Calculations on chalcopyrite GaAlAs$_{2}$ with DFT (LDA) yield a m$_{e}$* of 0.06 mₑ.
Calculations on Au2Bi (space group Fd-3m) with PET-OMAD-S (machine-learned potential) yield a G$_{Hill}$ of 25.20 GPa, a polycrystalline Young's modulus (Hill) of 70.66 GPa, an elastic modulus C$_{11}$ of 147.5 GPa, an elastic modulus C$_{12}$ of 106.3 GPa, an elastic modulus C$_{44}$ of 28.86 GPa and a Poisson's ratio (Hill) of 0.402.
Calculations on lonsdaleite (C) (space group P63/mmc) with DFT-PBEsol yield a theoretical direct band gap of 4.941 eV. Measurements on C (diamond, Fd-3m) find a smallest direct gap of 7.3 eV (298 K).
Calculations on ZrRuPtSi$_{2}$ (space group I$\bar{4}$m2) with DFT-PBEsol yield an electrical resistivity at 300 K of 19.7 μΩ-cm.
With DFT-PBEsol, we obtain for Ba$_{2}$PdO$_{3}$ (space group Immm) a density of states within about 0.2 eV of the Fermi energy of 0.148 states/eV per atom, a G$_{Hill}$ of 47.60 GPa, a polycrystalline Young's modulus (Hill) of 123.3 GPa, a Poisson's ratio (Hill) of 0.295, a longitudinal wave speed c$_{L}$ in a polycrystal of 4.834 km s⁻¹ and a transverse sound velocity v$_{t}$ of the polycrystalline aggregate of 2.608 km s⁻¹.
Calculations on AlIn$_{2}$P$_{2}$As (space group I$\bar{4}$m2) with DFT (LDA) yield a volume of 23.8 Å³/atom.
With LDA+SOC, we obtain for NbRuSi (space group F-43m) a density of states within about 0.2 eV of the Fermi energy of 1.192 states/eV per atom and an average Fermi velocity of 3.162 10⁵ m/s.
Calculations on NaLi$_{3}$O$_{2}$ (space group Pn$\bar{3}$m) with PET-OMAD-S (machine-learned potential) (remark: doubtful: the cell and its end members may not have kept one structure) yield a ΔE$_{mix}$ vs. Fm$\bar{3}$m Li$_{2}$O and Fm$\bar{3}$m Na$_{2}$O of 140.1 meV/atom.
Calculations on hcp Re (pressurized to 2.5 GPa) with optB88-vdW yield a (ρλ)_c of 4.507 10⁻¹⁶ Ω m².
With DFT-PBEsol, we obtain for LiAlSi (space group F$\bar{4}$3m) (under biaxial strain of -2% in the (110) plane) a volume of 16.7 Å³/atom. In the lab, unstrained LiAlSi (F-43m) shows a volume of 17.38 Å³/atom (diffraction).
With DFT-PBEsol, we obtain for Sb$_{4}$C$_{3}$ (space group R$\bar{3}$m) a ΔH$_{f}$ of 1.15 eV atom⁻¹.
Calculations on NaCl-type ScAs (pressurized to 4 GPa) with PW91 yield a density of states within about 0.2 eV of the Fermi energy of 0.130 states/eV per atom.
Calculations on InAl$_{2}$N$_{3}$ (space group P3m1) with r2SCAN+SOC (remark: doubtful) yield a m$_{h}$* (harmonic average over directions) of 0.618 mₑ.
Calculations on otavite (CdCO$_{3}$) (space group R$\bar{3}$c) with DFT (r2SCAN) (remark: doubtful: it includes the strain energy of another functional's geometry) yield a ΔH$_{f}$ of -1.51 eV atom⁻¹. In the lab, it shows a formation enthalpy of -761 kJ/mol (298 K).
Calculations on calcite LuBO$_{3}$ with PET-OMAD-S (machine-learned potential) yield a volume of 11.6 Å³/atom. Experiment gives it a volume of 11.31 Å³/atom (diffraction).
Calculations on SiC (space group Cmmm) with PBE+D3 (remark: doubtful: it includes the strain energy of another functional's geometry) yield a ΔH$_{f}$ of 0.28 eV atom⁻¹. When SiC (phase not stated) is measured, the formation enthalpy is -65.3 kJ/mol (298 K).
With DFT (r2SCAN), we obtain for GaBAs$_{2}$ (space group R3m) (under biaxial strain of -1.5% in the (0001) plane) a unit cell dimension a of 3.641 angstrom, a unit cell dimension c of 18.49 angstrom, a ρ$_{calc}$ of 5.405 g/cm³, a mean nearest-neighbor separation of 2.168 angstrom, a smallest first-neighbour distance of arsenic of 2.069 angstrom and a maximum first-shell bond length around arsenic of 2.433 angstrom.
Calculations on YPd2Sn (space group Fm-3m) with PET-OMAD-S (machine-learned potential) yield a G$_{Hill}$ of 27.09 GPa, a polycrystalline Young's modulus (Hill) of 75.38 GPa, an elastic modulus C$_{11}$ of 142.7 GPa, an elastic modulus C$_{12}$ of 101.8 GPa, an elastic modulus C$_{44}$ of 32.73 GPa and a Poisson's ratio (Hill) of 0.391.
Calculations on Li$_{2}$AgGe (space group F$\bar{4}$3m) with DFT-PBEsol yield a theoretical band gap of 0.00 eV.
Calculations on AlBPSb (space group P3m1) (at 6 GPa) with DFT-PBEsol yield a m$_{h}$* (harmonic average over directions) of 0.297 mₑ.
With hybrid DFT (HSE06), we obtain for wurtzite GeC (space group P63mc) (at 1.5 GPa) a theoretical band gap of 3.27 eV.
With DFT (LDA), we obtain for Heusler ScPd$_{2}$Al (space group Fm$\bar{3}$m) (remark: without LO-TO splitting) a highest phonon wavenumber at q = 0 (without LO–TO splitting) of 277 cm-1.
Calculations on blue gold (AuIn$_{2}$) (under uniaxial strain of +0.5% in the [001] direction) with SevenNet-0 (machine-learned potential) yield a strain energy of 0.052 meV/atom and a σ (uniaxial, tension positive) of 0.129 GPa.
Calculations on c-BN (under biaxial strain of -2% in the (111) plane) with non-SCC DFTB (tight binding) yield a m$_{e}$* of 0.47 mₑ.
Calculations on bcc K (under uniaxial strain of -2% in the [110] direction) with PBE+D4 yield a theoretical band gap of 0.00 eV. Experiment gives unstrained K (bcc, Im-3m) a band gap of 0 eV (a metal, no gap).
Calculations on ZnO (space group F-43m) (+2.25% biaxial strain in the (001) plane) with optB88-vdW yield a theoretical band gap of 0.79 eV. Experiment gives unstrained ZnO (zinc blende, F-43m) a band gap of 3.27 eV.
With DFT-PBEsol, we obtain for Lu (space group P6$_{3}$/mmc) (under biaxial strain of +1% in the (0001) plane) an out-of-plane strain normal to (0001) of -0.467 %.
Calculations on rock-salt AgCl (space group Fm-3m) with DFT-PBEsol yield an incompressibility of 57 GPa. Measurements on AgCl (Fm-3m) find a bulk modulus of 43.9 GPa.
Calculations on B2 AuLu (space group Pm-3m) with DFT-PBEsol (remark: without LO-TO splitting) yield a highest phonon wavenumber at q = 0 (without LO–TO splitting) of 90 cm-1.
With PET-MAD-S 1.6 (machine-learned potential), we obtain for Tl$_{2}$InGaSe$_{4}$ (space group I$\bar{4}$2m) a ΔH$_{f}$ of -0.69 eV atom⁻¹.
With DFT-PBEsol, we obtain for NbTaW$_{2}$ (space group P4/mmm) a ρ$_{calc}$ of 16.15 g/cm³, a mean nearest-neighbor separation of 2.777 angstrom, a unit cell dimension a of 4.538 angstrom, a unit cell dimension c of 3.203 angstrom and an average of the 8 shortest interatomic distances from the Nb site of 2.777 angstrom.
Calculations on hexagonal La$_{2}$O$_{3}$ (space group P$\bar{3}$m1) (pressurized to 4 GPa) with HSE06@PBE yield a theoretical band gap of 5.68 eV. Measurements on La2O3 (P-3m1) at ambient pressure find a band gap of 6.0 eV.